DFT results

ferroelectric LiTaO3, W atom occupying a Ta lattice site, 1 in every 8 substituted by LDA (remark: doubtful) => net spin magnetization integrated over the cell 0.323 μ_B, max. atomic spin moment m_s 0.156 μ_B
GaVC2 (space group P63mc) by revPBE => reciprocal of the direction-averaged inverse hole effective mass 0.534 m₀
alpha-NaFeO2-type KBiS2, (11-20) face, 10.2-Å-thick slab by GGA-PBEsol => theoretical energy band gap 1.20 eV; vs experiment: KBiS2 (R-3m): optical gap = 1.55 eV (at room temperature, by diffuse reflectance, on a powder)
Cs1 F4 H2 K1 (space group I422) by SevenNet-0 (machine-learned potential) => volume 17.1 Å3/atom
Nb1 O8 Ru2 Ta1 (space group Immm) by GGA-PBE => DOS near E_F (about ±0.4 eV) 0.665 states/eV per atom, RuNbO4–RuTaO4 mixing energy (Cmmm endmembers as reference) -0.547 meV/atom
In3 O12 Y5 (space group P1) by r2SCAN+D3(BJ) => In2O3–Y2O3 mixing energy (Pbcn endmembers as reference) 1.528 meV/atom
S4 Se2 Sn3 (space group C2/m) by SevenNet-0+D3(BJ) (machine-learned potential) => softest optical mode frequency at q = 0 (negative if unstable) 33.58 cm⁻¹
As2 Ga1 In1 (space group P3m1) by SCAN => volume 25.5 Å3/atom
As1 Fe1 S1 (space group P2_1/c), (0 1 0) face, 8.4-Å-thick slab by HSE (remark: doubtful: the step to a band edge, which was taken from another method's bands, may not hold here) => electron affinity (EA) 4.47 eV
Al1 As4 Ga2 In2 P1 (space group Cm) by r2SCANh (remark: doubtful: it includes the strain energy of another functional's geometry) => Ga4AlPAs4–In4AlPAs4 mixing energy (Imm2 endmembers as reference) 10.09 meV/atom
Na3 S2 Sb1 Se2 (space group Fmm2) by r²SCAN => total (electronic + ionic) dielectric constant 13.8
L21 AuAgZn2, (1 1 0) face, 8.8-Å-thick slab by GGA-PBEsol => work function 4.83 eV
L12 Ag3Au (space group Pm-3m) by GGA-PBE => DOS near E_F (about ±0.4 eV) 0.275 states/eV per atom, G_VRH 26.89 GPa, E_Hill 73.82 GPa, enthalpy of mixing ΔH_mix with respect to pure Fm-3m silver and Fm-3m gold -43.68 meV/atom
Pb1 Se1 (space group Cmcm), freestanding sheet, 3-layer-thick film by rev-vdW-DF2 => electron affinity (EA) 3.67 eV; vs experiment: Pb1 Se1 (Fm-3m): electron affinity = 4.2 eV
Mo1 Si6 W2 (space group C222), (0 0 1) face, 13.2-Å-thick slab by GGA-PBEsol => work function 4.32 eV
NiCu6 (space group C2/m), (100) surface, 8.4 Å film by WC (remark: doubtful: it includes the strain energy of another functional's geometry) => surface formation energy 1.80 J m-2
Ge2 S1 Te1 (space group Cm), (0 1 0) face, 6.0-Å-thick slab by HSE06@PBE => theoretical energy band gap 1.01 eV
theta-Al2O3, (0 0 1) face, 16.5-Å-thick slab by LDA => VBM depth below vacuum 6.87 eV
Ir1 S1 Sb1 (space group Pmn2_1), (0 1 0) face, 9.8-Å-thick slab by GGA-PBE => work function 4.34 eV
Fe1 S1 (space group P4/nmm), freestanding sheet, 3-layer-thick film by GGA-PBE (remark: doubtful) => theoretical energy band gap 0.00 eV; vs experiment: bulk Fe1 S1 (hexagonal troilite, P-62c): band gap = 0.04 eV
Al4 Cd1 Cu1 O8 (space group F-43m) by MACE-MPA-0 (machine-learned potential) => volume 10.3 Å3/atom
Hf1 S4 V1 (space group P2/m) by PBE+D3(BJ) => cell length a 5.583 angstrom, unit-cell parameter b 3.416 angstrom, lattice constant c 5.934 angstrom, ρ 5.249 g/cc, mean nearest-neighbour distance 2.416 angstrom, β angle of the conventional unit cell 90.13 degrees
Bi1 Sb3 Te6 (space group Pm), freestanding sheet, thickness 1 layer by PET-MAD-S 1.6+D3(BJ) (machine-learned potential) => ΔH_f -0.12 eV/atom
zinc-blende AlSb, neutral Sb vacancy, 32 atoms per supercell by HSE (remark: doubtful) => net spin magnetization integrated over the cell 0.500 μ_B, max. atomic spin moment m_s 0.024 μ_B